formula; symmetry; system; theory; remark; result; experimental value
Gd2Si2O7; P-1; -; DFT (r2SCAN); -; "crystallographic density D_x 5.91 g/cm3; ΔE vs. competing phases -24 meV atom⁻¹; energy of cohesion 6.83 eV atom⁻¹"; density = 6 g/cm³ (triclinic)
orthorhombic Eu2Ge(001); Pnma, #62; -; DFT (r2SCAN); -; NH3 adsorption energy ΔE_ads in the molecular state from r2SCAN -0.70 eV; -
monoclinic KCu2S3; P21/c, #14; -; DFT (r2SCAN); -; net spin moment 0.00 μ_B/atom; -
orthorhombic K2Zn5As4; Cmcm, #63; -; r²SCAN+rVV10; -; average volume per atom 21.1 Å3/atom; volume = 21.57 Å³/atom (173 K, diffraction)
rhombohedral Ti8O13(11-23); R-3, #148; -; r²SCAN+rVV10; -; adsorption energy of H2O calculated with this run's functional -1.19 eV; -
monoclinic Fe8Co2Ga(010); C2/m, #12; -; DFT (r2SCAN); -; surface energy σ 2.43 J/m2; -
Sr2Ca2Al15; R-3m; (0001) surface; DFT (r2SCAN); -; surface energy σ 0.55 J/m2; -
orthorhombic Mg2CdS3; Cmc21, #36; -; DFT (r2SCAN); -; "crystallographic density D_x 3.03 g/cm3; ΔE vs. competing phases 15 meV atom⁻¹; energy of cohesion 3.60 eV atom⁻¹"; -
monoclinic Sr2Bi2O5(100); P21/m, #11; -; DFT (r2SCAN); -; surface energy σ 0.17 J/m2; -
monoclinic In7Ga8Al16WO48; C2, #5; -; DFT (r2SCAN); the magnetic order is undecided; "maximum local moment m_max 1.48 μB; μ_0M_s 0.04 T; energy advantage of parallel spin alignment over the best alternative arrangement 0.0 meV per magnetic atom"; -
tetragonal ordered In0.5Al0.5P; P-4m2, #115; Cr dopant on an In site; the study of a defect (r²SCAN, along one configuration coordinate); -; "defect luminescence FWHM at 300 K 0.22 eV; Huang-Rhys factor of the defect 4.0"; -
Hf2Zr2O; C2/m; -; DFT (r2SCAN); -; B_0 136 GPa; -
monoclinic FeGe(100); -; -; RPBE; -; "adsorption energy of atomic hydrogen at the GGA-RPBE level -0.52 eV; adsorption energy of atomic nitrogen at the GGA-RPBE level 0.59 eV; ΔE_H* − ΔE_N* (RPBE) -1.103 eV"; -
Cd3Al2Ge3O12 garnet; -; -; r²SCAN+rVV10; -; B_0 167 GPa; -
tetragonal SrCa4Au2O8; I4/mmm, #139; -; DFT (r2SCAN); -; "crystallographic density D_x 6.27 g/cm3; ΔE vs. competing phases 61 meV atom⁻¹; energy of cohesion 4.87 eV atom⁻¹"; -
HoRh2; Fd-3m; (100) surface; DFT (r2SCAN); -; E_vac − E_F 3.69 eV; -
orthorhombic SiS; Pnma, #62; -; optB86b-vdW; -; "ΔE vs. competing phases 205 meV atom⁻¹; Fermi-level density of states 0.03 per eV per atom"; -
monoclinic Sr2Rh2Sb; C2/c, #15; -; r²SCAN+rVV10; -; calculated energy band gap 0.00 eV; -
CuIn2PSe2; I-4m2; -; HSE06+D3; -; net spin moment 0.00 μ_B/atom; -
orthorhombic Na5PS4F2; Amm2, #38; -; r²SCAN+rVV10; -; formation energy per atom -1.65 eV atom⁻¹; -
green phase BaGd2CuO5; -; neutral missing Gd atom; DFT (r2SCAN); -; ΔM_tot per vacancy 6 μB; -
rhombohedral LiTaTeO6(10-11); R3, #146; -; DFT-PBEsol; may be polar; surface energy σ 1.42 J/m2; -
monoclinic Zr6Sb2N(20-1); C2/m, #12; -; DFT (r2SCAN); -; surface energy σ 1.63 J/m2; -
cubic NiO; -; double counting: following, kelvin: 600; r²SCAN+DMFT at 600 K, paramagnetic; -; "PM-state E_gap (DMFT) 5.0 eV; largest long-time local moment (z component, paramagnetic DMFT) 1.88 μB; maximum instantaneous local moment along a single axis (DMFT) 1.91 μB"; NiO (rocksalt (cubic), Fm-3m): band gap = 4.3 eV